Calculated properties

| Crystal | Space group | System | measured | Functional | Remark | Result |
|---|---|---|---|---|---|---|
| MoRuSi | F-43m, no. 216 | - | - | DFT (PBEsol) | without LO-TO splitting | top optical phonon 315 cm-1 |
| Al₂Se₃ | C2/m, no. 12 | - | Al2Se3 (defect wurtzite, P63mc): band gap = 3.1 eV (300 K) | HSE06@PBE | - | theoretical band gap 1.63 eV |
| BaAg₅ | P6/mmm, no. 191 | - | - | DFT (PBE) | - | lowest optical phonon at the zone centre (negative if imaginary) 35.25 cm⁻¹ |
| Ni₂Ag₃Cu₂Ga | Pmmm, no. 47 | pressurized to 3 GPa | - | DFT (PBE) | - | density of states at the Fermi level 0.296 states/eV per atom |
| NiAl₅ | C2/m, no. 12 | - | - | PET-OMat-S (machine-learned potential) | - | lowest optical phonon at the zone centre (negative if imaginary) 112.9 cm⁻¹ |
| In₂PAs | Pmn2₁, no. 31 | uniaxial strain ∥ [100]: -0.5% | - | DFT (PBE) | - | longest distance from In to its first shell of neighbours 2.668 Å; mean transverse strain 0.133 % |
| LuPb₂SbO₆ | P4/mmm, no. 123 | - | - | AM05 | doubtful: the gap is so narrow that the bands may be inverted | mean electron mass 0.39 m_e |
| Hg₂ZnS₂Se | Imm2, no. 44 | - | - | PET-OMat-S (machine-learned potential) | - | energy of formation -0.34 eV/atom |
| PdCoSi₄ | R-3m, no. 166 | pressurized to 10 GPa | - | revTPSS | - | density of states within about 0.2 eV of the Fermi level 0.175 states/eV per atom |
| NbMoN₂ | P-6, no. 174 | - | - | DFT (PBEsol) | - | density of states within about 0.4 eV of the Fermi level 0.530 states/eV per atom |
| BaGe₂O₅ | P-1, no. 2 | - | - | SevenNet-0 (machine-learned potential) | - | shear modulus (Hill average) 43.44 GPa; Young's modulus (Hill average) 108.3 GPa; Poisson's ratio (Hill average) 0.247; longitudinal speed of sound in a polycrystal 4.762 km/s; transverse speed of sound in a polycrystal 2.762 km/s; elastic Debye temperature 385.9 K |
| CoNiSi4 | P4/mmm | at 6 GPa | - | revPBE | - | density of states within about 0.2 eV of the Fermi level 0.176 states/eV per atom |
| Sc₂Ge₂Te₅ | P-3m1, no. 164 | - | - | DFT-LDA | - | theoretical smallest direct gap 0.825 eV |
| TiO2 | P3221 | +0.8% biaxial strain in the (0001) plane | unstrained TiO2 (anatase, I41/amd): electron mass = 1 m_e (approximate) | DFT (PBE) | - | mean electron mass 1.19 m_e |
| trigonal K₃NaCr₂O₈ | - | pressurized to 4.5 GPa | - | r2SCAN meta-GGA | - | change in volume -9.459 % |
| hexagonal NiSe | - | (11-20)-plane biaxial strain: +2%, cell clamped out of plane | - | DFT-LDA | - | mean distance to the nearest neighbour 2.463 Å; shortest distance from Ni to its first shell of neighbours 2.463 Å; longest distance from Ni to its first shell of neighbours 2.571 Å |
| perovskite YCrO₃ | - | (100)-plane biaxial strain: +2%, cell clamped out of plane | - | DFT (PBE) | not the ground state | theoretical band gap 1.17 eV |
| CdSnPCl | P3m1 | - | - | rev-vdW-DF2 | - | volume 24.2 Å³/atom |
| Al₅PAs₄ | Cm, no. 8 | in the Ga₅PAs₄ lattice | - | DFT (PBEsol) | - | theoretical smallest direct gap 2.032 eV |
| PbSnO₃ | Pm-3m, no. 221 | in the PbTiO₃ lattice | - | DFT (PBEsol) | - | mean distance to the nearest neighbour 2.121 Å; mean distance from the Sn site to its 6 nearest neighbours 1.959 Å |
| Cu₃Te₂Se | P-6m2, no. 187 | - | - | DFT (PBEsol) | - | density 6.394 g/cm³; mean distance to the nearest neighbour 2.464 Å; lattice constant a 4.178 Å; lattice constant c 18.03 Å; mean distance from the Te site to its first shell of neighbours 2.507 Å |
| AuSn | Pnma, no. 62 | - | AuSn (δ, NiAs type, P63/mmc): density = 11.74 g/cm³ | DFT (PBEsol) | doubtful | density 12.28 g/cm³ |
| 4H-GeC | - | (0001) in-plane biaxial strain of +2% | - | SCAN | - | volume 12.4 Å³/atom |
| Ge₂Bi₂Te₅ | Cm, no. 8 | - | Ge2Bi2Te5 (P-3m1): formation enthalpy = -210 kJ/mol (powder, 298 K, EMF of concentration cells) | revPBE | doubtful: it includes the strain energy of another functional's geometry | energy of formation -0.12 eV/atom |
| TaNbW2S8 | Pmm2 | +4.5% biaxial strain in the (010) plane | - | PBE+D3(BJ) | - | volume 19.5 Å³/atom |
| CaPbTi₂O₆ | P4/mmm, no. 123 | - | - | r2SCAN meta-GGA | doubtful | mean electron mass 0.67 m_e |
| RuIrGeSi | P4mm, no. 99 | (001) in-plane biaxial strain of -1% | - | DFT (PBEsol) | without LO-TO splitting | top optical phonon 400 cm-1 |
| MnCo₆Ni₅ | P3m1, no. 156 | - | - | DFT (PBE) | - | net moment 1.13 μB/atom |
| Pb₂Zn₃S₄Se | R3m, no. 160 | - | - | PET-OMAD-S (machine-learned potential) | without LO-TO splitting | top optical phonon 322 cm-1 |
| ReMnPt₄Ga₂ | R-3m, no. 166 | - | - | PET-OMat-S (machine-learned potential) | without LO-TO splitting | top optical phonon 247 cm-1 |
| delafossite AgTaN₂ | - | (0001) in-plane biaxial strain of -1% | - | DFT (PBE) | - | mean electron mass 0.33 m_e |
| zinc blende CdS | F-43m, no. 216 | - | CdS (P63mc): electron mass = 0.2 m_e (300 K) | DFT (PBE) | - | mean electron mass 0.12 m_e |